1. NaK₃Te₂O₆ (P3̄, No. 147): optB88-vdW effective mass of electrons 1.20 mₑ
2. ordered Zr₀.₂₅Ti₀.₇₅O₂ (P2/m, No. 10), -2% (010) biaxial strain: SevenNet-l3i5+D3(BJ) (machine-learned potential) E_strain 9.392 meV atom⁻¹, ⟨σ_∥⟩ (tension positive) -6.855 GPa
3. CeLaO₃ (P3m1, No. 156), +0.8% (0001) biaxial strain: DFT (PBEsol) unit-cell parameter a 3.882 Å, unit-cell parameter c 5.943 Å, crystallographic density D_x 7.000 g/cm^3, mean NN distance 2.383 Å, shortest bond length from La to its first coordination sphere 2.353 Å, longest La–neighbour distance in the first coordination sphere 2.664 Å
4. Pt₂FeMn (I4̄m2, No. 119): RPBE (remark: not the ground state) magnetic moment per atom 1.84 μB/atom
5. ordered AlAs₀.₅Sb₀.₅ (P4̄m2, No. 115), +3% (001) biaxial strain: revPBE computed E_g 0.60 eV
6. Co₃Ti₃Ge₂Si (P6̄, No. 174): DFT (PBEsol) unit-cell parameter a 6.029 Å, unit-cell parameter c 3.727 Å, crystallographic density D_x 6.989 g/cm^3, mean NN distance 2.396 Å, shortest bond length from Ge to its first coordination sphere 2.360 Å, longest Ge–neighbour distance in the first coordination sphere 2.631 Å
7. Mn2Sb (P4/nmm), spins ferromagnetic: DFT (r2SCAN) (remark: doubtful: it includes the strain energy of another functional's geometry) formation energy per atom 0.02 eV atom⁻¹; vs experimental value: Mn2Sb (P4/nmm): formation enthalpy -7.8 kcal/mol (298 K)
8. fluorite-type MgF2 (Fm-3m): DFT (PBE) cell volume per atom 10.4 Å^3/atom; vs experimental value: MgF2 (P42/mnm): volume 10.73 Å³/atom (diffraction)
9. cubic ScN, +3% (001) biaxial strain: DFT (PBEsol) cell volume per atom 11.7 Å^3/atom; vs experimental value: unstrained ScN (Fm-3m): volume 10.94 Å³/atom (diffraction)
10. Al₄P₂AsSb (Pmm2, No. 25), -3% (010) biaxial strain: DFT (PBEsol) longest Al–neighbour distance in the first coordination sphere 2.603 Å, out-of-plane strain normal to (010) 2.228 %
11. HfZrO4 (Pmn21), at 20 GPa: SCAN cell volume per atom 11.5 Å^3/atom
12. luzonite-type In₀.₂₅Ga₀.₇₅As: GFN1-xTB (tight binding) (remark: without LO-TO splitting) top zone-centre optical mode 229 cm-1
13. In₄Sb₃I₃ (P2/m, No. 10), -1.5% (001) biaxial strain: DFT (PBEsol) unit-cell parameter a 7.178 Å, lattice constant b 4.566 Å, unit-cell parameter c 9.891 Å, crystallographic density D_x 6.174 g/cm^3, mean NN distance 2.909 Å, shortest bond length from I to its first coordination sphere 2.895 Å
14. WGeSn (C2/m, No. 12): MACE-MPA-0 (machine-learned potential) cell volume per atom 17.2 Å^3/atom
15. ordered PbS₀.₄Se₀.₆ (R3̄m, No. 166): PET-OMat-S (machine-learned potential) (remark: without LO-TO splitting) top zone-centre optical mode 215 cm-1
16. YSc2InN4 (I-4m2), +1.5% biaxial strain in the (001) plane: DFT (PBEsol) minimum optical phonon frequency ω_min at the Γ point (imaginary modes negative) 95.82 cm-1
17. SnGeSi2O8 (Cmm2), -2% biaxial strain in the (001) plane: MACE-MPA-0 (machine-learned potential) cell volume per atom 9.3 Å^3/atom
18. BiSbSTe2 (Cm), +0.8% biaxial strain in the (100) plane: PBE+D3(BJ) cell volume per atom 29.9 Å^3/atom
19. Mn6AuGaC2 (P4/mmm): DFT (PBE) unit-cell parameter a 3.915 Å, unit-cell parameter c 7.763 Å, crystallographic density D_x 8.656 g/cm^3, mean NN distance 2.103 Å
20. ZnO (P4₂/mnm, No. 136): DFT (r2SCAN) (remark: doubtful: it includes the strain energy of another functional's geometry) energy difference ΔE with respect to the zincblende phase 22.66 meV atom⁻¹
21. ordered Mg₀.₅Zn₀.₅O (P3m1, No. 156), +0.8% uniaxial strain parallel to [0001]: GW (G₀W₀@PBE) computed direct gap E_g,dir 3.388 eV; vs experimental value: Mg0.5Zn0.5O (alloy, P63mc): band gap 4.5 eV (film)
22. ordered W₀.₅Mo₀.₅S₃ (Amm2, No. 38), under biaxial strain of +4.5% in the (001) plane, other dimensions fixed: DFT (r2SCAN) (remark: doubtful) density of states within about 0.2 eV of the Fermi energy 0.246 states/eV per atom
23. Nb₃CaBa₂O₉ (Cmmm, No. 65): DFT (PBE) density of states within about 0.4 eV of the Fermi energy 0.235 states/eV per atom
24. Sn₂GeSiO₈ (Pm, No. 6), -0.75% (001) biaxial strain: DFT-LDA computed direct gap E_g,dir 1.544 eV
25. vacancy-ordered double perovskite Cs2TeCl6 (Fm-3m), at 3 GPa: DFT (r2SCAN) static k value 6.4
26. 2H-ScCuO₂ (P6₃/mmc, No. 194): DFT (PBEsol) (remark: without LO-TO splitting) top zone-centre optical mode 740 cm-1
27. Ga₃As₂Sb (Cm, No. 8): PET-OMAD-S (machine-learned potential) cell volume per atom 24.6 Å^3/atom
28. Ga₃PAs₂ (Imm2, No. 44): GW (G₀W₀@PBEsol) computed E_g 1.75 eV
29. Cu₃TaTi₂ (P3m1, No. 156), at 5 GPa: DFT (PBE) density of states within about 0.2 eV of the Fermi energy 1.026 states/eV per atom
30. Ni₅Pt₂Fe (P4/mmm, No. 123), -1.5% (001) biaxial strain: DFT (PBEsol) magnetic moment per atom 0.82 μB/atom
31. GaInPSb (R3m, No. 160), -0.8% uniaxial strain parallel to [0001]: DFT (PBE) density of states within about 0.2 eV of the Fermi energy 0.147 states/eV per atom
32. PbNa (P4/mmm, No. 123): optB88-vdW (remark: without LO-TO splitting) top zone-centre optical mode 167 cm-1